* beta-arsenic(III) telluride, calcium-for-tellurium substitution (6-fold site), 1 out of 21: DFT-LDA calculated largest E_g near the Fermi energy 0.456 eV, calculated HOMO-LUMO gap 0.456 eV [expt.: undoped As2Te3 (amorphous): optical gap = 0.82 eV (298 K, Tauc extrapolation, quadratic law, optical absorption)]
* MnY₂AsO₈ [I4̄m2, #119]: PET-OMat-S (machine-learned potential) bulk modulus B_0 120 GPa
* bismuth tantalate [P1̄, #2], hafnium-for-bismuth substitution (site 2 of 2), 1 out of 4: MACE-MPA-0+D3(BJ) (machine-learned potential) ΔE_sub -5.0 eV
* FeLa₂LiO₆ [R3̄, #148], tellurium-for-iron substitution, 1 out of 4: DFT (PBEsol) (remark: not the ground state) total spin magnetic moment of the cell 8 μ_B, largest single-site spin moment (m_max) 2.043 μ_B
* L12 InPt₃, copper-for-indium substitution, 1 out of 8: DFT (r2SCAN) electronic density of states near the Fermi level (within about 0.4 eV) 0.740 states/eV per atom
* MgHf5N6 [C2/m], (010) surface, 4.7 Å film: DFT (PBEsol) electronic density of states near the Fermi level (within about 0.2 eV) 0.642 states/eV per atom
* LiNaTeF₆ [P312, #149]: WC (remark: doubtful: the cell is unstable against strain in DFT) bulk modulus B_0 35 GPa
* Cd₂SrBaCs₄As₄ [I4̄2m, #121]: DFT (r2SCAN) S-wave velocity of the polycrystalline material 1.427 km/s, Θ_D (elastic) 142.3 K
* FeZn₅Mg₂Se₄Te₄ [P3m1, #156], pair in the middle configuration: DFT (r2SCAN) lattice constant a 8.415 Å, c-axis length 13.97 Å, minimum distance between the two iron atoms 5.776 Å
* Al2GeSe [I-42d], (110) surface, 8.1 Å film: DFT (r2SCAN) γ_surf 0.7 J/m2
* GaCrMg₁₄ [P6̄m2, #187], neutral vacancy on the magnesium sublattice (next to 12 Mg), supercell of 32 atoms: hybrid DFT (HSE06) electronic density of states near the Fermi level (within about 0.4 eV) 0.325 states/eV per atom, DOS spin polarization near E_F -6.19 %, total spin magnetic moment of the cell 8.714 μ_B, largest single-site spin moment (m_max) 4.343 μ_B
* K3RbGe2I8 [Amm2]: DFT (r2SCAN) directionally averaged hole effective mass (harmonic mean) 0.127 mₑ
* Zn₃AuSr [I4mm, #107], neutral vacancy on the strontium sublattice, supercell of 25 atoms: DFT (PBEsol) electronic density of states near the Fermi level (within about 0.4 eV) 0.464 states/eV per atom
* BiInTi₄N₂(112̄0) surface [P6̄m2, #187], slab thickness = 4.8 Å: r2SCAN+SOC electronic density of states near the Fermi level (within about 0.2 eV) 0.610 states/eV per atom
* Al₅Ag₄(0 1 0) surface [P1̄, #2], slab thickness = 8.5 Å: DFT (PBEsol) electronic density of states near the Fermi level (within about 0.2 eV) 0.299 states/eV per atom
* powellite (calcium molybdate), (0 0 1) slab, slab thickness = 11.3 Å: hybrid DFT (HSE06) calculated E_g (direct) 4.787 eV [expt.: bulk CaMoO4 (tetragonal scheelite, I41/a): band gap = 4.5 eV (single crystal, optical absorption)]
* trinickel silicide [Pm3̄m, #221], niobium-for-silicon substitution, 1 out of 8: MACE-MPA-0 (machine-learned potential) ΔE_sub 0.8 eV
* LiNaO₂ [P6̄m2, #187]: hybrid DFT (HSE06) calculated energy band gap 3.9 eV
* Al₅Zn₂Ba(1 0 0) surface [Immm, #71], slab thickness = 6.3 Å: hybrid DFT (HSE06) workfunction 3.8 eV
* Ge₃Si₅C₆ [Cm, #8], neutral vacancy on the germanium sublattice (next to 3 C), 42-atom supercell, referenced to the pure elements: DFT-LDA (remark: doubtful: it includes the strain energy of another functional's geometry) E_f 2.7 eV
* Cr₂Ta [Fd3̄m, #227], cobalt-for-tantalum substitution, 1 out of 8: DFT (PBEsol) electronic density of states near the Fermi level (within about 0.4 eV) 1.030 states/eV per atom, DOS spin polarization near E_F -6.68 %, total spin magnetic moment of the cell 1.915 μ_B, largest single-site spin moment (m_max) 1.185 μ_B
* Cs4HBr3 [Cmmm], Te substituting for Br (site 1 of 2), 8.33% Te: DFT (PBEsol) total spin magnetic moment of the cell 1 μ_B, largest single-site spin moment (m_max) 0.538 μ_B
* Heusler AlCo₂Ti, platinum-for-titanium substitution, 1 out of 8: MS0 (remark: doubtful: it includes the strain energy of another functional's geometry) ΔE_sub 1.3 eV
* AlCuTi₂ [P3m1, #156], neutral vacancy on the titanium sublattice (site 4 of 4), 32-atom supercell, referenced to the pure elements: hybrid DFT (HSE06) (remark: doubtful: it includes the strain energy of another functional's geometry) E_f 1.3 eV